First-principles data

According to HSE, ZnSeF (space group C2) (biaxially strained by +2.4% in the (001) plane) has a V/N of 24 Å³/atom.

According to r²SCAN, In$_{4}$Al$_{2}$PBi$_{5}$ (space group P3m1) has a V/N of 34 Å³/atom.

According to mBEEF, ZnMgSe$_{2}$ (space group P$\bar{4}$m2) (biaxially strained by +2.25% in the (001) plane) has a V/N of 25 Å³/atom.

According to HSE, LuSrBaAsO$_{6}$ (space group F$\bar{4}$3m) has a V/N of 13 Å³/atom.

According to r²SCAN, BiCdKCl$_{6}$ (space group P312) has a V/N of 32 Å³/atom.

According to r²SCAN, CdPb4SSe4 (space group I-4m2) has a V/N of 37 Å³/atom.

According to DFT-LDA, aluminum monoxycarbide (Al$_{2}$CO) (space group P$\bar{4}$m2) (biaxially strained by -2% in the (001) plane) has a V/N of 11 Å³/atom.

According to r²SCAN, PtCuPd$_{4}$Fe$_{2}$ (space group Cmmm) (under 16 GPa pressure) has a V/N of 13 Å³/atom.

At the r²SCAN-L level, Sn$_{2}$CdSe$_{2}$Te (space group P3m1) (biaxially strained by -1.5% in the (0001) plane) shows a V/N of 28 Å³/atom.

At the GFN1-xTB (tight binding) level, Al$_{2}$InP$_{3}$ (space group Imm2) (under 1 GPa pressure) shows a V/N of 23 Å³/atom.

According to r²SCAN, In4Al3P2Sb5 (space group R3m) has a V/N of 30 Å³/atom.

According to GGA-PBEsol, K2H6PbO6 (space group R-3) (remark: doubtful: it relaxed to a cell whose proportions differ from the given one's by over 8%) has a V/N of 11 Å³/atom.

At the rMS-RPBEl level, BiZr$_{2}$NaTe$_{2}$ (space group R$\bar{3}$m) (under 4.5 GPa pressure) shows a V/N of 26 Å³/atom.

According to HISS, CuVO3 (space group Cmcm) has a V/N of 14 Å³/atom.

According to MS-PBEl, NaScF$_{4}$ (space group P4/mmm) has a V/N of 12 Å³/atom. Experimentally, NaScF4 (P31) has a volume of 12.50 Å³/atom (293 K, diffraction).

According to PBEsol+D3(BJ), mercury selenide (HgSe) (space group P4$_{2}$/mnm) has a V/N of 30 Å³/atom. Measurements on HgSe (F-43m) find a volume of 28.07 Å³/atom (diffraction).